GGA-PBEsol predicts that scheelite-type BaMoO4 (I41/a) has a V/N of 16.4 A^3/atom. In experiments on it, the volume is 16.67 Å³/atom (298 K, diffraction).
HISS predicts that Ni2CoTiGe2 (No. 99) has a V/N of 13.7 A^3/atom.
HSE gives W3Ti2Ta3 (No. 71) (+1.6% [001] uniaxial strain) a V/N of 17.0 A^3/atom.
r²SCAN gives Ga7P2N2Sb3 (No. 160) a V/N of 21.1 A^3/atom.
r²SCAN gives V5Ir (Cmmm) a V/N of 13.3 A^3/atom.
r²SCAN predicts that MgBaTe2 (No. 123) has a V/N of 36.7 A^3/atom.
HSE06+D3 predicts that Ga3AlTeSeS2 (No. 1) (P1-ordered, unlike-pair fraction 50%) has a V/N of 25.1 A^3/atom.
optB88-vdW gives Ga2Ir2Mg (No. 127) (external pressure of 6 GPa) a V/N of 15.0 A^3/atom.
PET-OMAD-S (machine-learned potential) gives Au2Nb3 (No. 139) a V/N of 17.2 A^3/atom. Experiment gives Au2Nb3 (I4/mmm) a volume of 17.34 Å³/atom (diffraction).
GGA-PBEsol predicts that Cd2SrAs2 (No. 164) (-0.8% [0001] uniaxial strain) has a V/N of 25.0 A^3/atom.
PET-OMAD-S (machine-learned potential) gives famatinite Cu3SbS4 (I-42m) (-0.5% uniaxial strain along [001]) a V/N of 18.9 A^3/atom. In the lab, unstrained Cu3SbS4 (I-42m) shows a volume of 19.55 Å³/atom (diffraction).
rev-vdW-DF2 predicts that tetradymite-type Sb2SeTe2 (-1% biaxial strain parallel to (11-20)) has a V/N of 30.4 A^3/atom. In experiments on unstrained Sb2SeTe2 (R-3m), the volume is 30.32 Å³/atom (302 K, diffraction).